Computed values

Cd2AsI in R3m, no. 160
functional: PBE+D3(BJ)
remark: doubtful
single-crystal elastic constant C44: 2.66 GPa
VRH Poisson's ratio: 0.390
polycrystalline longitudinal elastic wave velocity vl: 2.566 km s⁻¹
vt (polycrystal): 1.090 km s⁻¹
Debye temperature from elastic wave velocities: 114.4 K

MgCoO2 in P3m1, no. 156, on the lattice of MgMnO2
functional: PET-OMat-S (machine-learned potential)
single-crystal elastic constant C44: 37.03 GPa

Ba3CaSb2O in P4/mmm, no. 123
functional: MACE-MPA-0 (machine-learned potential)
single-crystal elastic constant C44: 0.57 GPa
VRH Poisson's ratio: 0.386

Ga2AsSb in P-4m2, on the lattice of In2AsSb
functional: PET-OMAD-S+D3(BJ) (machine-learned potential)
single-crystal elastic constant C44: 30.84 GPa
VRH Poisson's ratio: 0.046
polycrystalline longitudinal elastic wave velocity vl: 3.475 km s⁻¹
vt (polycrystal): 2.397 km s⁻¹
Debye temperature from elastic wave velocities: 249.2 K

Ni6GaSi2 in P-62m, no. 189
functional: PET-OMat-S (machine-learned potential)
single-crystal elastic constant C44: 91.85 GPa
VRH Poisson's ratio: 0.323
polycrystalline longitudinal elastic wave velocity vl: 6.059 km s⁻¹
vt (polycrystal): 3.099 km s⁻¹
Debye temperature from elastic wave velocities: 460.6 K

MgCdZn3Te5 in R3m, no. 160
functional: PET-OMat-S (machine-learned potential)
single-crystal elastic constant C44: 14.13 GPa

Al2TeS in R-3m
functional: PET-OMat-S (machine-learned potential)
single-crystal elastic constant C44: 27.17 GPa
VRH Poisson's ratio: 0.299
polycrystalline longitudinal elastic wave velocity vl: 4.556 km s⁻¹
vt (polycrystal): 2.437 km s⁻¹
Debye temperature from elastic wave velocities: 292.5 K

CdZnO2 in R3m, no. 160
functional: GGA-PBEsol
single-crystal elastic constant C44: 16.84 GPa
VRH Poisson's ratio: 0.405
polycrystalline longitudinal elastic wave velocity vl: 4.864 km s⁻¹
vt (polycrystal): 1.942 km s⁻¹
Debye temperature from elastic wave velocities: 273.1 K

ZnHgTe2 in P3m1, no. 156
functional: Stillinger-Weber (force field)
single-crystal elastic constant C44: 13.67 GPa
VRH Poisson's ratio: 0.341
polycrystalline longitudinal elastic wave velocity vl: 3.179 km s⁻¹
vt (polycrystal): 1.563 km s⁻¹
Debye temperature from elastic wave velocities: 166.5 K

In4Au3P7 in R3m, no. 160
functional: PET-MAD-S 1.6 (machine-learned potential)
single-crystal elastic constant C44: 13.00 GPa
VRH Poisson's ratio: 0.386
polycrystalline longitudinal elastic wave velocity vl: 4.030 km s⁻¹
vt (polycrystal): 1.740 km s⁻¹
Debye temperature from elastic wave velocities: 204.3 K

rock-salt niobium carbide
functional: LDA
single-crystal elastic constant C44: 189.2 GPa
VRH Poisson's ratio: 0.218
polycrystalline longitudinal elastic wave velocity vl: 8.934 km s⁻¹
vt (polycrystal): 5.362 km s⁻¹
Debye temperature from elastic wave velocities: 799.9 K
expt.: C44 150 GPa (rock salt, single crystal), Poisson's ratio 0.21 (fcc), Debye temperature 790 K (calorimetric, T³ term of the low-temperature heat capacity)

B2 ruthenium aluminide
functional: r²SCAN
single-crystal elastic constant C44: 136.7 GPa
m.p.: 2623 K
VRH Poisson's ratio: 0.275
polycrystalline longitudinal elastic wave velocity vl: 6.903 km s⁻¹
vt (polycrystal): 3.845 km s⁻¹
Debye temperature from elastic wave velocities: 538.6 K
expt.: melting point 2300 K (CsCl type), Poisson's ratio 0.28 (polycrystal, experimental column of Table 8)

wurtzite indium arsenide
functional: GFN1-xTB (tight binding)
single-crystal elastic constant C44: 11.54 GPa
VRH Poisson's ratio: 0.373
theoretical Vickers hardness (Hv, empirical model): 2.218 GPa
polycrystalline longitudinal elastic wave velocity vl: 3.596 km s⁻¹
vt (polycrystal): 1.619 km s⁻¹
Debye temperature from elastic wave velocities: 178.8 K
expt.: InAs (F-43m): Poisson's ratio 0.3, microindentation hardness 323 kgf/mm² (load 20 g, extrapolated to crack-free impressions, PMT-3 diamond pyramid), longitudinal speed of sound 4.35 km/s, transverse speed of sound 2.35 km/s; InAs (sphalerite, F-43m): Debye temperature 249 K

Pt in Fm-3m
functional: RPBE
single-crystal elastic constant C44: 58.39 GPa
VRH Poisson's ratio: 0.398
polycrystalline longitudinal elastic wave velocity vl: 3.830 km s⁻¹
vt (polycrystal): 1.576 km s⁻¹
Debye temperature from elastic wave velocities: 211.3 K
expt.: C44 76.5 GPa (fcc), Poisson's ratio 0.39 (298 K, annealed), longitudinal speed of sound 3.96 km/s (polycrystal, 293 K), transverse speed of sound 1730 m/s (293 K), Debye temperature 230 K (fcc)

Cu2O in Pn-3m
functional: r²SCAN
single-crystal elastic constant C44: 6.95 GPa
VRH Poisson's ratio: 0.468
polycrystalline longitudinal elastic wave velocity vl: 4.792 km s⁻¹
vt (polycrystal): 1.184 km s⁻¹
Debye temperature from elastic wave velocities: 171.9 K
expt.: C44 12.1 GPa (pulse-echo), Poisson's ratio 0.455 (Cu2O type, Hill average from single-crystal elastic constants, ultrasonic pulse), longitudinal speed of sound 4.5 km/s (single crystal), Debye temperature 188 K

InGaSeTe in P-6m2, no. 187
functional: optB88-vdW
remark: doubtful
single-crystal elastic constant C44: 8.53 GPa
VRH Poisson's ratio: 0.274

Pb2SnSe3 in P-3m1, no. 164
functional: GGA-PBEsol
remark: doubtful
single-crystal elastic constant C44: 49.64 GPa
VRH Poisson's ratio: 0.260
polycrystalline longitudinal elastic wave velocity vl: 3.534 km s⁻¹
vt (polycrystal): 2.012 km s⁻¹
Debye temperature from elastic wave velocities: 220.1 K

NbMo3 in P4/mmm, no. 123
functional: SevenNet-0 (machine-learned potential)
single-crystal elastic constant C44: 40.57 GPa
VRH Poisson's ratio: 0.422
polycrystalline longitudinal elastic wave velocity vl: 5.500 km s⁻¹
vt (polycrystal): 2.015 km s⁻¹
Debye temperature from elastic wave velocities: 267.9 K

SnSi2 in P-3m1, no. 164
functional: GFN1-xTB (tight binding)
single-crystal elastic constant C44: 23.83 GPa

Ti (titanium) in P6/mmm, no. 191
functional: GFN1-xTB (tight binding)
single-crystal elastic constant C44: 21.52 GPa
VRH Poisson's ratio: 0.369
polycrystalline longitudinal elastic wave velocity vl: 6.778 km s⁻¹
vt (polycrystal): 3.090 km s⁻¹
Debye temperature from elastic wave velocities: 394.1 K
expt.: C44 70.5 GPa (300 K, measured polycrystal stiffness); Ti (P63/mmc): Poisson's ratio 0.32 (polycrystal, 295 K), longitudinal speed of sound 5.99 km/s (298 K), transverse speed of sound 3182 m/s (293 K), Debye temperature 430 K (approximate value)

In3Ga5N8 in P3m1
functional: PET-OMAD-S+D3(BJ) (machine-learned potential)
single-crystal elastic constant C44: 57.10 GPa
VRH Poisson's ratio: 0.307
theoretical Vickers hardness (Hv, empirical model): 10.87 GPa
polycrystalline longitudinal elastic wave velocity vl: 6.256 km s⁻¹
vt (polycrystal): 3.302 km s⁻¹
Debye temperature from elastic wave velocities: 471.6 K

In2Ga3AlSb6 in P3m1, no. 156
functional: SevenNet-l3i5 (machine-learned potential)
single-crystal elastic constant C44: 13.24 GPa
VRH Poisson's ratio: 0.296
theoretical Vickers hardness (Hv, empirical model): 2.307 GPa
polycrystalline longitudinal elastic wave velocity vl: 3.202 km s⁻¹
vt (polycrystal): 1.725 km s⁻¹
Debye temperature from elastic wave velocities: 180.1 K

Cu2GeO4 in I-42m, no. 121
functional: SevenNet-l3i5 (machine-learned potential)
remark: doubtful: it relaxed to a cell whose proportions differ from the given one's by over 8%
single-crystal elastic constant C44: 24.16 GPa
VRH Poisson's ratio: 0.350
polycrystalline longitudinal elastic wave velocity vl: 4.894 km s⁻¹
vt (polycrystal): 2.351 km s⁻¹
Debye temperature from elastic wave velocities: 339.4 K

VMoC2 in P4/mmm
functional: MACE-MPA-0 (machine-learned potential)
single-crystal elastic constant C44: 126.0 GPa
VRH Poisson's ratio: 0.296
polycrystalline longitudinal elastic wave velocity vl: 8.857 km s⁻¹
vt (polycrystal): 4.767 km s⁻¹
Debye temperature from elastic wave velocities: 741.2 K